First-principles data

| Compound | Space group | Case | Method | Remark | Result | measured |
|---|---|---|---|---|---|---|
| Al2 Cu3 Ni2 | C2/m, no. 12 | - | r2SCAN | - | atomic volume 11.7 Å3/atom | - |
| Al2 Cu1 V1 | P4/mmm, no. 123 | - | PBEsol | - | lowest zone-centre optic mode frequency (negative when imaginary) 184.2 1/cm; phonon resistivity ρ_ph perpendicular to c at T = 300 K 9.825 μΩ-cm; c-axis ρ_e-ph at 300 K 8.232 μΩ-cm; λ_ep 0.122; mean free path l_e of conduction electrons at 300 K 18.91 nm | - |
| Ag3 Ga1 In2 S6 | C2/m, no. 12 | - | evGW0@r²SCAN | - | theoretical band gap 2.15 eV | - |
| C3 Ta2 Ti1 | I4/mmm, no. 139 | - | PBEsol | - | single-crystal elastic constant C33 694.2 GPa; single-crystal elastic constant C44 191.9 GPa; Poisson's ratio (Voigt–Reuss–Hill average) 0.210; polycrystalline longitudinal elastic wave velocity v_l 7.346 km/s; transverse sound velocity v_t of the polycrystalline aggregate 4.449 km/s; Debye temperature from elastic constants 665.2 K | - |
| BaFe2PAs | Fmm2 | - | r²SCAN-L | - | DOS near E_F (about ±0.4 eV) 0.724 states/eV per atom | - |
| cobalt monoboride | Pnma, no. 62 | +1.6% biaxial (001) strain at constant perpendicular cell length | HISS | without LO-TO splitting | highest-frequency Γ mode without LO–TO splitting 699 1/cm | - |
| Cs6 O1 Te2 | Fm3̄m, no. 225 | - | PBEsol | - | single-crystal elastic constant C44 9.05 GPa; Poisson's ratio (Voigt–Reuss–Hill average) 0.229; polycrystalline longitudinal elastic wave velocity v_l 2.264 km/s; transverse sound velocity v_t of the polycrystalline aggregate 1.343 km/s; Debye temperature from elastic constants 128.7 K | - |
| O8 Sc1 Ta2 Y1 | P2, no. 3 | - | PBEsol | doubtful: two programs disagree under PBEsol | electron effective mass m* 2.58 m0 | - |
| L12 ZrRh₃ | - | ε_biax = +3.6% in the (111) plane | PBEsol | without LO-TO splitting | highest-frequency Γ mode without LO–TO splitting 208 1/cm | - |
| Fr2BaSrF6 | Fm-3m | -1% biaxial strain in the (111) plane | r2SCAN | - | theoretical direct gap E_g,dir 6.313 eV | - |
| ordered ZnSn₀.₅Si₀.₅P₂ | I4̄, no. 82 | - | PET-MAD-S 1.6 (machine-learned potential) | - | lowest zone-centre optic mode frequency (negative when imaginary) 95.52 1/cm; isotropic average of the lattice thermal conductivity tensor at 300 K 23.43 W/mK; phonon thermal conductivity perpendicular to the c-axis at 300 K 24.34 W/mK; c-axis κ_lat at 300 K 21.60 W/mK; lattice thermal conductivity (κ_xx + κ_yy + κ_zz)/3 at 300 K with one isotope per element 24.73 W/mK | - |
| ordered FrAu₃Se₁.₅S₀.₅ | Cm, no. 8 | - | PBEsol | - | atomic volume 30.1 Å3/atom | - |
| I3 Rb1 V1 | P6₃/mmc, no. 194 | - | SCAN+rVV10 | not the ground state | atomic volume 37.9 Å3/atom | I3 Rb1 V1 (P63cm): volume 37.76 Å³/atom (diffraction) |
| BaSi2 | P6/mmm | - | M06-SX | - | DOS near E_F (about ±0.2 eV) 0.416 states/eV per atom; average electron speed at the Fermi level 9.066 10⁵ m/s | - |
| As2 Ca1 O6 | C2/m, no. 12 | - | PBEsol | without LO-TO splitting | highest-frequency Γ mode without LO–TO splitting 950 1/cm | - |
| Ir2 Ni1 | P3̄m1, no. 164 | - | RPA@r²SCAN | doubtful: it includes the strain energy of another functional's geometry | heat of formation 0.05 eV/atom | - |